crystal  symmetry  case  method  remark  result  experimental value
rhombohedral Mg2SSe  R-3m  -  r2SCANh  -  magnetization M 0.00 μB/atom  -
monoclinic O4SnZr  P2/c  -  r2SCAN with independent particles and HSE06's gap, where absorption reaches 1 per μm  by direct transitions alone, 0.18 eV above the indirect gap  threshold energy hν for an absorption coefficient of 1 per micron 5.43 eV  -
chalcopyrite ZnSiAs2  I-42d  -  r2SCAN+rVV10  -  r2SCAN Boltzmann-transport lattice thermal conductivity κl along the best-conducting direction at 300 K 23.79 W/m·K  -
calcium metagermanate perovskite  Pnma  -  DFT (r2SCAN)  -  shear modulus μ 116 GPa; modulus of elasticity 292 GPa  shear modulus 109.5 GPa (ultrasonic interferometry with synchrotron X-rays)
tetragonal Mg4SeTe3  P-4m2  -  hybrid DFT (HSE06)  -  calculated minimum vertical gap between the valence and conduction bands 3.05 eV  -
LiFe2F6  P42nm  temperature: 300  Boltzmann equation in the hybrid HSE06  without scattering by spins  average lattice thermal conductivity at 300 K from the Boltzmann transport equation (HSE06) 2.57 W/m·K; κL along the lowest-κ direction at 300 K (HSE06, BTE) 2.05 W/m·K; lattice thermal conductivity anisotropy ratio κ_max/κ_min at 300 K (BTE, HSE06) 1.38  -
monoclinic HfO4Sn  P2/c  -  r2SCANh  -  volume per atom 12.0 Å3/atom  -
Y2Ge3  Immm  -  DFT (r2SCAN)  -  mass density 6.03 g cm⁻³; formation energy ΔEcp relative to the most competing phases 25 meV/atom; E_coh 4.78 eV/atom; total density of states (TDOS) at EF 0.32 per eV per atom  -
SrRh2  Fd-3m  -  r2SCAN+rVV10  -  mass density 8.68 g cm⁻³; formation energy ΔEcp relative to the most competing phases -70 meV/atom; E_coh 4.77 eV/atom; total density of states (TDOS) at EF 0.77 per eV per atom  density 8.605 g/cm³ (Cu2Mg type (C15))
trigonal Fe4K2O7  P-31m  -  r2SCAN+U  -  shear modulus μ 59 GPa; modulus of elasticity 153 GPa  -
orthorhombic B2O12Pb6W  Cmcm  -  hybrid DFT (HSE06)  -  calculated minimum vertical gap between the valence and conduction bands 3.24 eV  -
tetragonal AsPd5Zn  P4/mmm  -  r2SCAN, from the Fermi surface  -  average unscreened plasma frequency 4.90 eV  -
Mn2B3  Cmcm  -  DFT (r2SCAN)  -  volume per atom 8.2 Å3/atom  -
tetragonal lanthanum copper oxytelluride  P4/nmm  -  DFT (r2SCAN)  -  E_form -2.08 eV/atom  -
monoclinic Ba8GaIn2  C2/m  -  DFT-PBEsol  -  bulk modulus B0 16 GPa  -
monoclinic AsSbTe3  C2/m  -  r2SCAN+rVV10  -  calculated Kane energy at the minimum direct band gap 1.72 eV  -
orthorhombic Al2N4Sr3  Pnna  start: r²SCAN  GW (G0W0@r2SCAN)  -  calculated bandgap 3.42 eV  -
monoclinic Hf3OZr  Cm  -  anisotropic Eliashberg theory in r2SCAN  -  superconducting transition temperature from anisotropic Eliashberg theory with the r2SCAN functional 0.7 K  -
Ho2C2Te  C2/c  -  hybrid DFT (HSE06)  4f levels left out  calculated bandgap 0.00 eV  -
monoclinic Ir2RuTe6  C2/m  -  Boltzmann equation in r2SCAN  without scattering by electrons; metallic, and in good metals electrons carry most of the heat; the lattice part leaves out scattering by electrons, so may be too high  κph anisotropy (most conductive over least conductive direction) at T = 300 K in r2SCAN 3.16; lattice thermal conductivity along the least conductive direction at 300 K (r2SCAN) 7.82 W/m·K; average κL at 300 K (BTE, r2SCAN) 14.25 W/m·K  -
orthorhombic Cu2HgSe2SiTe2  Fmm2  temperature: 300  hybrid DFT (HSE06)  -  HSE06 κph(300 K) along the crystallographic c axis from the Peierls–Boltzmann equation 0.83 W/m·K  -
monoclinic C2HfZr2  C2/m  -  fully quasi-harmonic phonons in HSE06 (with r2SCAN's k-mesh correction)  -  αV/3 (300 K, full QHA, HSE06) 5.2 ppm/°C  -
tetragonal Ag2AlGaS4  I-4  -  r2SCAN+rVV10  -  shear modulus μ 18 GPa; modulus of elasticity 51 GPa  -
tetragonal BaCu2O2  I41/amd  -  Boltzmann equation in r2SCAN  -  ratio of coherence conductivity κc to total lattice thermal conductivity κL at 300 K (BTE with the r2SCAN functional) 10.76 %; r2SCAN Boltzmann-transport lattice thermal conductivity anisotropy (highest/lowest direction) at 300 K 1.41; lattice thermal conductivity along the least conductive direction at 300 K (r2SCAN) 2.28 W/m·K; mean relative phonon linewidth at 300 K (BTE, r2SCAN) 4.14 %; average κL at 300 K (BTE, r2SCAN) 2.90 W/m·K  -
Pd2InO4  I41/a  -  DFT (r2SCAN)  -  bulk modulus B0 165 GPa  -
CuZn2GaS4  I-42m  -  r2SCAN, of the electrons alone, at long wavelengths  -  optical birefringence 0.027; RI 2.509  -
tetragonal Pt4S3Se  P-4m2  -  DFT (r2SCAN)  -  E_form -0.49 eV/atom  -
orthorhombic HfSiW(0 0 1) surface  Pnma  -  r2SCAN+rVV10  -  surface formation energy 2.95 J m⁻²  -
rhombohedral C3Hf4O  R-3m  -  DFT (r2SCAN)  -  volume per atom 12.4 Å3/atom  -
Y2O2(O2)  C2/m  -  BSE on r2SCAN  -  O K-edge linear dichroism 1.64 Mb; Bethe-Salpeter exciton binding energy Eb of the first O 1s absorption peak 0.9 eV  -
rhombohedral Mo4Ru(11-23) surface  R-3m  -  DFT (r2SCAN)  -  work function φ 4.12 eV  -
MgGa2GeN4  Pmn21  (110) surface  DFT (r2SCAN)  -  surface formation energy 1.73 J m⁻²  -